First-principles data

* InGaSnO5 (P2/m, No. 10): AMSET without the carriers' screening of phonons (r2SCAN's bands fitted to HSE06's, with spin-orbit coupling) fraction of electron scattering due to polar phonons in the pure crystal at 900 K 98 %, AMSET n-type PF_best/PF_worst at 900 K and the optimal doping for the best axis 1.4, n-type PF_max at 900 K (AMSET, best axis) 2.9 μW/(cm K²), n-type electrical conductivity from AMSET at a carrier density of 10¹⁹ cm⁻³ and T = 900 K 26 S/cm, AMSET carrier mobility at an n-type doping level of 10¹⁹ cm⁻³ and T = 900 K 16 cm² V⁻¹ s⁻¹
* RbMgSbO4·6H2O (Pmn2_1, No. 31): r2SCAN+rVV10 ρ 2.65 g/cm³, formation energy ΔEcp relative to the most competing phases 51 meV per atom, cohesive energy (E_coh) 3.83 eV per atom
* Rb2LiScF6 (Fm-3m, No. 225): r2SCAN ρ 3.89 g/cm³, formation energy ΔEcp relative to the most competing phases -8 meV per atom, cohesive energy (E_coh) 4.82 eV per atom
* CaLu2O4 (Cmcm, No. 63): DD-r2SCANH with spin-orbit coupling computed electronic band gap 5.89 eV
* Ba2MgS3 (Pnma, No. 62): r2SCAN+rVV10 lattice thermal conductivity κa at 300 K from r2SCAN BTE calculations 2.22 W/(m·K), BTE-calculated b-direction phonon thermal conductivity κph at 300 K in r2SCAN 3.27 W/(m·K), lattice contribution to the c-axis thermal conductivity at 300 K from Boltzmann transport theory at the r2SCAN level 1.77 W/(m·K), r2SCAN BTE mean free path Λ50 at 50% thermal conductivity accumulation at 300 K 40.1 nm, average LTC at 300 K excluding isotope scattering, from r2SCAN Boltzmann transport calculations 2.45 W/(m·K), proportion of heat-carrying phonon scattering due to four-phonon interactions in an r2SCAN BTE calculation at 300 K 4.7 %
* AgZn3GaS5 (P1, No. 1): Boltzmann equation in r2SCAN Wigner coherence term as a fraction of the total lattice thermal conductivity at 300 K (r2SCAN, Boltzmann transport) 3.69 %, max-to-min anisotropy ratio of the phonon thermal conductivity at 300 K from r²SCAN BTE calculations 1.38, smallest principal value of the lattice thermal conductivity tensor at 300 K from the Boltzmann transport equation with r²SCAN 4.04 W/(m·K), mean fractional phonon linewidth at T = 300 K from r²SCAN Boltzmann transport calculations 1.87 %, r²SCAN-calculated mean κph at 300 K 4.68 W/(m·K)
* BaCuSn2 (Cmcm, No. 63): r2SCAN+rVV10 shear modulus 32 GPa, Young's modulus of elasticity 80 GPa
* Sc2Ti2N3 (C2/m, No. 12): r2SCAN formation enthalpy -1.83 eV per atom
* Sr2Ti3O8 (Cmm2): HSE06 computed electronic band gap 3.32 eV
* Cr2UO6 (10-11) surface (P-31m, No. 162): r2SCAN E_vac − E_VBM 5.32 eV
* Ba2LaNi3O7 (Pmmm, No. 47): r2SCAN ρ 6.54 g/cm³, formation energy ΔEcp relative to the most competing phases 61 meV per atom, cohesive energy (E_coh) 5.38 eV per atom, density of states at the Fermi level 0.10 per eV per atom
* ZrSBr (Pmmn, No. 59): rev-vdW-DF2 V/N 24.1 Å³ per atom
* Zr5O2 (C2/c, No. 15): phonons alone in r2SCAN, at 300 K r2SCAN electron mean free path at 300 K 4.9 nm
* Zn2TeSe (P3m1, No. 156): Boltzmann equation in r2SCAN+rVV10 Wigner coherence term as a fraction of the total lattice thermal conductivity at 300 K (r2SCAN, Boltzmann transport) 0.47 %, max-to-min anisotropy ratio of the phonon thermal conductivity at 300 K from r²SCAN BTE calculations 1.10, smallest principal value of the lattice thermal conductivity tensor at 300 K from the Boltzmann transport equation with r²SCAN 10.64 W/(m·K), mean fractional phonon linewidth at T = 300 K from r²SCAN Boltzmann transport calculations 1.02 %, r²SCAN+rVV10 κl,avg at T = 300 K 11.33 W/(m·K)
* YSbTe (Pnma, No. 62): r2SCAN (remark: the doped crystal may be unstable) r2SCAN λep at 0.1 e⁻/atom doping 1.17, logarithmic average phonon frequency ω_log at a doping of 0.1 electrons per atom in r2SCAN 9.0 meV, r2SCAN superconducting transition temperature from anisotropic theory with 0.1 added electrons per atom 10.1 K, r2SCAN superconducting Tc for n-type doping of 0.1 electrons/atom 9.7 K
* Nb4CoSi (P4/mcc): r2SCAN Ep,mid/Ep,max of the three principal plasma energies 0.84, α_sol (flat surface) 40 %, luminous transmittance in daylight (200 nm film) 0.00 %, Q_LSP (−ε′/ε″) at 555 nm 0.01, reflectivity at 555 nm 59 %, reflectivity difference ΔR between polarisations at λ = 555 nm 10 points
* Be2TeSe (I-42d, No. 122): HSE06+D3 computed minimum direct band gap 2.82 eV, computed energy gap including spin-orbit interaction 2.60 eV, ρ 4.99 g/cm³, formation energy ΔEcp relative to the most competing phases 25 meV per atom
* Ti4AlC3 (P6_3/mmc, No. 194): r2SCAN square root of the Fermi-surface average of v_F² 4.35 10⁵ m/s, intraband plasma frequency for a-axis polarisation 3.49 eV, plasma frequency along the b axis 3.49 eV, c-axis plasma energy ħω_p 1.74 eV
* ZnIn2Te4 (zinc indium telluride) (I-4, No. 82): ensemble Monte Carlo (on r2SCAN's valleys corrected by HSE06) percentage fall in electron velocity from its maximum on doubling the field 13 %, electron vd,max 0.80 10⁷ cm/s, E-field to attain 90% of max. electron velocity 8.4 kV/cm, Monte Carlo electron mobility along the field 1100 cm² V⁻¹ s⁻¹, mean electron energy ⟨E⟩ (F = 100 kV/cm) 0.346 eV, average electron velocity over the first 50 nm at 100 kV/cm 1.13 10⁷ cm/s
* LiNbO3-type magnesium metatitanate (R3c, No. 161), gap: G0W0: the Bethe-Salpeter equation (on r2SCAN's bands) BSE binding energy of the lowest singlet exciton 1.077 eV, energy spacing from the lowest singlet (S1) to the first bright excitonic state 78 meV, energy of the first non-dark singlet exciton relative to the lowest singlet 46 meV, first bright exciton's total oscillator strength 0.203 per nm³, oscillator strength of the first bright exciton along its strongest polarization direction 0.3 per nm³, singlet–triplet energy gap ΔEST 239.2 meV
* ScZr2N3 (C2/m, No. 12): r2SCAN formation enthalpy -2.05 eV per atom
* Pb3GeO5 (P21): r2SCAN+rVV10 with the gap of HSE06, with independent particles imaginary refractive index k of the film at 193 nm 1.37, film RI at 193 nm 2.19
* Al5Sb3Te3 (Pmm2, No. 25): r2SCAN, of the electrons alone, at long wavelengths birefringence Δn 0.012, refractive index 2.904
* InGa4Sb5 (Imm2, No. 44): r2SCAN+rVV10 lattice thermal conductivity κa at 300 K from r2SCAN BTE calculations 17.94 W/(m·K), BTE-calculated b-direction phonon thermal conductivity κph at 300 K in r2SCAN 13.62 W/(m·K), lattice contribution to the c-axis thermal conductivity at 300 K from Boltzmann transport theory at the r2SCAN level 15.10 W/(m·K), r2SCAN BTE mean free path Λ50 at 50% thermal conductivity accumulation at 300 K 357.4 nm, average LTC at 300 K excluding isotope scattering, from r2SCAN Boltzmann transport calculations 15.72 W/(m·K), proportion of heat-carrying phonon scattering due to four-phonon interactions in an r2SCAN BTE calculation at 300 K 16.1 % [experimental value: Ga0.8In0.2Sb (alloy, F-43m): thermal conductivity = 0.068 W/(cm K), or 6.8 W/(m K) (polycrystal, 300 K)]
* ilmenite-type manganese metagermanate: r2SCAN+U site magnetic moment (max.) 4.16 Bohr magnetons, magnetization 0.00 T, energy gain of the FM state over the most stable alternative spin configuration -41 meV per magnetic atom [experimental value: ordered moment = 4.6 μB (for Mn, 4.2 K, time-of-flight neutron powder diffraction)]
* FeB-type TiSi (Pnma): r2SCAN, Reuss's bound at 300 K Reuss bulk modulus KR at 300 K (r2SCAN) 148.1 GPa
* Ba2CdAs2 (Cmc2_1, No. 36): r2SCAN ρ 5.42 g/cm³, formation energy ΔEcp relative to the most competing phases -70 meV per atom, cohesive energy (E_coh) 3.34 eV per atom
* Sr4PtO6 (R-3c), temperature: 300, mass of: Pt, mass: 68.0: Boltzmann equation in r2SCAN, with Pt's mass set to 68 coherence fraction κC/(κP + κC) at 300 K from r2SCAN BTE calculations with one element's mass modified 10.75 %, four-phonon contribution to the total scattering rate of heat-carrying phonons at 300 K with one element's mass modified (BTE, r2SCAN) 5.9 %, phonon MFP at 50% κL accumulation at 300 K from the r2SCAN BTE with the atomic mass of one element modified 18.5 nm, κph,a (300 K, r2SCAN BTE, modified mass for one atomic species) 3.36 W/(m·K), b-direction κph at 300 K from the Peierls–Boltzmann equation at the r²SCAN level, with one element assigned a different atomic mass 3.36 W/(m·K), r²SCAN Boltzmann transport lattice thermal conductivity κ_lat along c at 300 K with an artificial mass for one element 4.30 W/(m·K)
* rhombohedral cesium lead trifluoride: HSE06 highest Γ-point phonon frequency without LO–TO splitting (HSE06) 402 cm⁻¹, band strength A of the most intense infrared absorption with the HSE06 hybrid functional 772 km/mol per formula unit, ΣI_IR/V (all modes, HSE06) 13.49 km/mol per Å³, HSE06-calculated ratio of the strongest infrared line's strength to the summed strength of all lines 50 %, frequency ω of the mode with the highest IR intensity at the HSE06 level 150 cm⁻¹
* ZnSc4N3 (P63/mmc): r2SCAN (remark: the magnetic order is undecided) magnetic moment 0.04 μB/atom
* AgGaAl2As2Te2 (P-4m2, No. 115): HSE06 computed electronic band gap 1.48 eV
* allochalcoselite (PbCu6O2(SeO3)2Cl5): Meep, on r2SCAN+U with the gap of HSE06 WGP extinction ratio at 193 nm 16.6 dB, transmittance of the wire-grid polariser at a wavelength of 193 nm 42 %